{"formula": "Ce7 Ni3", "sg": "P63mc", "xc": "vdW-DF3-opt2", "volume [Å³ per atom]": 22.8}
{"formula": "MnP-type platinum monogermanide", "measured": "volume = 16.14 Å³/atom (diffraction)", "xc": "RPBE", "volume [Å³ per atom]": 17.2}
{"formula": "blue bronze K3Mo10O30", "measured": "volume = 14.08 Å³/atom (diffraction)", "xc": "PBE0", "volume [Å³ per atom]": 14.5}
{"formula": "LiAl(PO4)(OH)", "sg": "P-1", "measured": "volume = 8.90 Å³/atom (diffraction)", "xc": "BLYP", "volume [Å³ per atom]": 9.4}